Computed values

* Ca1 O4 V2 (P2₁/c): r2SCAN+U mass-specific isochoric heat capacity at 298 K 0.645 J g⁻¹ K⁻¹
* Na4Al3Ge3O12Br (P-43n): r²SCAN wavenumber of the most intense infrared band 849 cm⁻¹, intensity of the strongest infrared line 6702 km/mol, infrared intensity sum 11140 km/mol, highest polar LO phonon frequency 932 cm⁻¹
* Au2 Ba1 O4 (I4₁/a), absolute temperature 600 K: r²SCAN lattice contribution to the thermal conductivity along a within one grain of size 100 nm 3.6 W/(m K), intragranular κ_lat along the b axis (grain size 100 nm) 3.6 W/(m K), lattice contribution to the thermal conductivity along c within one grain of size 100 nm 4.3 W/(m K)
* Bi1 In1 O3 (R3c): HSE high-frequency dielectric constant 5.03, refractive index 2.24, refractive index anisotropy (Δn) 0.068, below-bandgap Fresnel reflectance 0.147, electronic contribution to the polarizability 9.92 Å³ per formula unit
* O4 Se3 Sm4 (Amm2), absolute temperature 300 K: r²SCAN median vg (heat carriers, highest-κ direction) 1.6 km/s, median lifetime of heat-carrying phonons along the direction of highest thermal conductivity 7.5 ps
* α-GaN: r²SCAN (remark: signs depend on the cell's orientation) piezoelectric strain coefficient d15 -3.0 pC/N, piezoelectric strain coefficient d31 -1.3 pC/N, piezoelectric strain coefficient d33 2.5 pC/N [measured: piezoelectric coefficient d15 = 3.1 pC/N, piezoelectric coefficient d31 = -1.9 pC/N (298 K), piezoelectric coefficient d33 = 3.1 pC/N]
* Sr6GeO8 (Fm-3m), holes: r2SCAN+SOC Seebeck coefficient S at T = 600 K and doping concentration 1e+18 cm⁻³ 776 uV/K, Seebeck coefficient S at T = 600 K and doping concentration 1e+19 cm⁻³ 578 uV/K, Seebeck coefficient S at T = 600 K and doping concentration 1e+20 cm⁻³ 380 uV/K, Seebeck coefficient S at T = 600 K and doping concentration 1e+21 cm⁻³ 182 uV/K
* Y2Be2GeO7 (P-421m): r²SCAN average Y vibrational frequency ωav 181 cm⁻¹, average Be vibrational frequency ωav 694 cm⁻¹, average Ge vibrational frequency ωav 315 cm⁻¹, average O vibrational frequency ωav 478 cm⁻¹
* Co1 Si3 Tb1 (I4mm): r²SCAN plasma energy ħω_p 4.1 eV, Fermi-surface rms of the electron group velocity 0.59 ×10⁶ m/s, N(EF) for both spins 0.29 per eV per atom, electron-phonon coupling strength 0.34, electron–phonon transport coupling constant λtr 0.35, phonon energy at which the cumulative transport electron-phonon coupling reaches half its total 24 meV
* Ca1 P2 Sr1 Zn1 (Cmc2₁), absolute temperature 300 K: r²SCAN ω at 50% κph accumulation 49 cm⁻¹, ω at 90% κph accumulation 134 cm⁻¹
* As1 B3 O6 (C2): r²SCAN wavenumber shift per unit pressure of the highest-lying mode 4.5 cm-1/GPa, γi of the highest-frequency mode 0.12, lowest Grüneisen parameter among modes from 50 cm-1 upward -0.61, bulk modulus (K) 41 GPa
* N1 O1 S2 Y3 (C2/m), holes: HSE06+SOC Seebeck coefficient S at T = 600 K and doping concentration 1e+18 cm⁻³ 635 uV/K, Seebeck coefficient S at T = 600 K and doping concentration 1e+19 cm⁻³ 437 uV/K, Seebeck coefficient S at T = 600 K and doping concentration 1e+20 cm⁻³ 244 uV/K, Seebeck coefficient S at T = 600 K and doping concentration 1e+21 cm⁻³ 93 uV/K
* Ag3Cu3P2S8 (P1), at 300 K: r²SCAN frequency at which the normalised accumulated lattice thermal conductivity for 100 nm crystallites reaches 50% 28 cm⁻¹, frequency at which the normalised accumulated lattice thermal conductivity for 100 nm crystallites reaches 90% 110 cm⁻¹
* Cd1 Mg1 S4 Zn2 (I4̄2m): r²SCAN (remark: signs depend on the cell's orientation) ionic contribution to the electro-optic coefficient r63 -0.57 pm/V, ionic contribution to the electro-optic coefficient r41 -0.42 pm/V
* B4 Ba2 O11 Sc2 (C2/c), holes: r2SCAN+SOC maximum PF/τ at 300 K 9.8 ×10¹⁰ W/(m K² s), maximum PF/τ at 600 K 14 ×10¹⁰ W/(m K² s), maximum PF/τ at 900 K 13 ×10¹⁰ W/(m K² s)
* CdGa4P4S (R3m), holes: HSE06+SOC Seebeck coefficient S at T = 600 K and doping concentration 1e+18 cm⁻³ 580 uV/K, Seebeck coefficient S at T = 600 K and doping concentration 1e+19 cm⁻³ 383 uV/K, Seebeck coefficient S at T = 600 K and doping concentration 1e+20 cm⁻³ 198 uV/K, Seebeck coefficient S at T = 600 K and doping concentration 1e+21 cm⁻³ 76 uV/K